Computed values

compound; space group; case; theory; remark; result; expt.
NbWN2I2; Cm; sheet, 1 layer; LDA; doubtful: the cells may differ in a second way, such as a distortion that only some of them made, so their differences needn't come from the stated change; WF 6.3 eV; -
Ta5NbAs2P4; Cm; -; r2SCAN; -; theoretical band gap 0.0 eV; -
Cd2STe; #160; Te_S⁰ center (site 1 of 2), 32-atom cell, from the pure elements; PBE+D4; doubtful: it includes the strain energy of another functional's geometry; energy of formation 0.8 eV; -
Ti3AlC2; P63/mmc; Si substituting for C, 1 in 16; PBE; -; substitution energy E_sub 3.5 eV; -
CN5Ti6; #12; (010) slab, 9.0 Å film; optB88-vdW; -; D(E) averaged from about 0.2 eV below to about 0.2 eV above EF 0.425 states/eV per atom; -
GeSiTi; #15; -; PET-OMAD-S (machine-learned potential); -; formation enthalpy -0.6 eV atom⁻¹; -
BaTa3O6; Cm; neutral Ta vacancy, 30-atom cell; PBEsol; -; "average outward displacement of the defect's nearest neighbors 0.303 Å; largest atomic shift in the host crystal 0.586 Å"; -
Ga3Al2NP4; Cm; neutral N-on-Al antisite (next to 4 P), 30-atom cell, from the pure elements; PBEsol; -; energy of formation 3.7 eV; -
Mo (molybdenum); -; -; r²SCAN+D3(BJ)-ATM; -; D(E) averaged from about 0.4 eV below to about 0.4 eV above EF 0.608 states/eV per atom; -
Al2TeSe; R3m; sheet, 1 layer; r²SCAN+rVV10; doubtful; conduction band minimum below the vacuum level 3.6 eV; -
Co3Pd; #44; (100) slab, 7.7 Å film; PBE; -; "D(E) averaged from about 0.2 eV below to about 0.2 eV above EF 1.050 states/eV per atom; spin polarization near the Fermi level -82.66 %; maximum spin magnetic moment on a single atom 2.037 μB"; -
Al3As2P; #119; (100) slab, 7.9 Å film; HSE06; -; theoretical band gap 1.9 eV; -
double perovskite Ba2NbO6Sc; -; K_Ba center, 1 in 6; WC; doubtful: it includes the strain energy of another functional's geometry; substitution energy E_sub 4.5 eV; -
zincblende aluminium phosphide; -; (110) slab, 3.9 Å film; PBE; -; conduction band minimum below the vacuum level 3.7 eV; -
AlGa3O6; #146; -; PBE+D3(BJ); -; "theoretical largest Eg near the Fermi energy 3.505 eV; theoretical HOMO-LUMO gap 3.505 eV"; Al0.5Ga1.5O3 (alloy, monoclinic beta, C2/m): band gap 5.15 eV (film, XPS energy loss onset)
SnPtS2Se2; P3m1; Nb substituting for Sn, 1 in 4; r²SCAN0; -; "theoretical largest Eg near the Fermi energy 0.355 eV; theoretical HOMO-LUMO gap 0.000 eV"; -